Calculations on CoVAsO6 (Cc) with HSE06 yield a total magnetic moment per atom of 0.33 μB per atom.
With PBE+U, we obtain for AgNiHf2F11 (C2/m) a maximum local spin moment of 1.860 μ_B.
With MACE-MPA-0 (machine-learned potential), we obtain for Mg4Zn3O7 (R-3m) (under biaxial strain of +1.2% in the (0001) plane) a total energy per atom referenced to zero strain of 2.998 meV atom⁻¹ and an average in-plane stress (σxx + σyy)/2 (tensile > 0) of 3.977 GPa.
With SevenNet-0 (machine-learned potential), we obtain for BiIn2GaSe6 (R3) an E_f of -0.38 eV per atom.
Calculations on WMo3Se8 (P-6m2) with rev-vdW-DF2 yield a D_calc of 7.439 g cm⁻³, a mean nearest-neighbour (NN) spacing of 2.541 Å, a cell length a of 3.303 Å, a lattice parameter c of 26.08 Å and a mean distance d_avg of the 3 nearest atoms from the Se site of 2.541 Å.
In experiments on ZrSiO4 (I41/amd), the band gap is 7.1 eV (estimate from synchrotron-excited luminescence spectra). Calculations on ZrSiO4 (F-43m) with B3LYP yield a calculated energy gap of 6.64 eV.
Calculations on Mo6CaS8 (R-3) (-1.6% uniaxial strain along [0001]) with PBEsol yield a volume per atom of 17.7 Å³/atom.
With r2SCAN, we obtain for PbMnAs2 (R3m) (at 4 GPa) a DOS within ~0.2 eV of EF of 0.350 states/eV per atom, a mean carrier speed at the Fermi energy of 5.978 10⁵ m/s, a spin polarization near EF of 0.31 % and a maximum local spin moment of 3.797 μ_B.
When SrRuO3 (Pnma) is measured, the ordered moment is 1.4 μB (for Ru, neutron powder diffraction). With HSE06, we obtain for SrRuO3 (I4/mcm) a maximum local spin moment of 1.137 μ_B.
Calculations on ZnTaO3 (Pm-3m) with WC yield a DOS within ~0.2 eV of EF of 0.345 states/eV per atom.
Calculations on Zr4S3Se4Te (Cm) (on the lattice of Mo4S3Se4Te) with r²SCAN+D3(BJ) yield a DOS within ~0.4 eV of EF of 0.484 states/eV per atom.
With optB88-vdW, we obtain for RuPt (P-6m2) (under biaxial strain of -3% in the (11-20) plane) a calculated energy gap of 0.00 eV.
Calculations on a two-dimensional (2D) nanosheet of Ge2SSe (biaxially strained in plane by +0.5%) with HSE06 yield an ionization potential of 4.62 eV.
With PBEsol, we obtain for CuGaOSe (P3m1) a lowest q = 0 optical phonon frequency ν_opt (minus sign if imaginary) of -45.07 cm⁻¹.
Calculations on Ni2Ge (P63/mmc) (at 6 gigapascals) with PBE yield a DOS within ~0.2 eV of EF of 0.604 states/eV per atom.
Calculations on BiSbCl3I3 (P3) with PBE+D3(BJ) yield a cell length a of 7.202 Å, a lattice parameter c of 6.410 Å, a D_calc of 4.716 g cm⁻³ and a mean nearest-neighbour (NN) spacing of 2.830 Å.